Computed values

KPb2C2O6F(0001) surface in P6_3/mmc by r²SCAN+rVV10 -> depth of the conduction band minimum below the vacuum level in semilocal DFT 2.16 eV, ionisation potential from a semi-local functional 5.82 eV
HgCuAgI4(001) surface in I-4 by the study of adsorption in HSE06+D4 (starting from r²SCAN's structures) -> E_ads of CO (HSE06+D4) -0.65 eV
Co4Th4Ba in Pmmn by r²SCAN+rVV10 -> ρ 10.13 g/cm³, decomposition energy ΔE_d (compound minus competing phases) 53 meV/atom, cohesive energy 5.38 eV/atom, N(E_F) 0.77 per eV per atom
cubic GaN:Mg containing 20% cubic AlN (dopant concentration 10^16.5 cm⁻³, growth temperature 1200 °C, anion share 1) by our DFT code (r²SCAN) -> Fermi energy ε_F at a temperature of 300 K 0.222 eV
Co2LaB2C in I4/mmm by r2SCAN -> cell volume per atom 12 Å³/atom
ZnYRbTe3 in Pnma by r²SCAN+rVV10 -> cell volume per atom 35 Å³/atom
NbHfS(001) surface in P4/nmm by r²SCAN+rVV10 -> surface energy σ 0.4 J/m^2
BIBO (BIBO) by G0W0 with spin-orbit coupling -> calculated band gap 6.0 eV [experiment: band gap 4.55 eV (single crystal)]
PdGeP(001) surface in Pbca by r²SCAN+rVV10 -> vacuum work function 4.5 eV
ThZr3ICl3 in Pm by optB86b-vdW -> cell volume per atom 27 Å³/atom
BaCuSi in P63/mmc, (10-12) surface by PBE -> vacuum work function 3.0 eV
Ag2Ca in Imma by r2SCAN -> calculated band gap 0.0 eV
CuBiSe2(21-30) surface in P6_3mc by r²SCAN+rVV10 -> surface energy σ 0.5 J/m^2
3.2-µm-thick 4H-Al3GaN4 layer with a doping concentration of 2 × 10¹⁵ cm⁻³ by VASP (mBJ) -> breakdown voltage 2210 V, maximum electric field at breakdown 6.92 MV/cm, log10(J_tunnel) at V_BR -5.14 A/cm², field giving 10⁴ impact ionizations per electron per centimeter 6.96 MV/cm, electron drift velocity under breakdown conditions 0.562 10⁷ cm/s
Sn2Au10Ba5Cs3(0001) surface in R-3m by PBE -> surface energy σ 0.1 J/m^2
beta-lutetium disilicate by r²SCAN, of the electrons alone, at long wavelengths -> refractive index n 1.761, birefringence magnitude 0.063 [experiment: Lu2Si2O7 (C2/m): refractive index 1.74 (Ce-doped)]
RbVO4H2 in Fdd2 by DD-r²SCANH with spin-orbit coupling -> DD-r2SCANH minimum direct gap minus fundamental gap 0.00 eV
HgV2O6 (mercury(II) metavanadate) in C2/m by r²SCAN+rVV10 -> formation energy from the elements -2.1 eV/atom
AlBe2CN in P6_3/mmc by HSE06 -> calculated band gap 3.0 eV
LaPdGe in I41md by r2SCAN -> formation energy from the elements -1.0 eV/atom
Sn2GeS6 in P-31m by r²SCAN+rVV10 -> ρ 4.19 g/cm³, decomposition energy ΔE_d (compound minus competing phases) 53 meV/atom, cohesive energy 3.70 eV/atom
CN|Si1Ge2Si1|H at +0.5% strain with 18×10¹² electrons per cm² by r2SCAN -> gate electrode voltage -1.70 V, capacitance-equivalent oxide thickness 1.73 nm
ZnMg3Na4H12 in P-1 by r2SCAN -> calculated smallest valence-to-conduction band separation at the same k-point 2.60 eV
ScNiGa4H in Cmcm, no spin by r2SCAN -> cell volume per atom 14 Å³/atom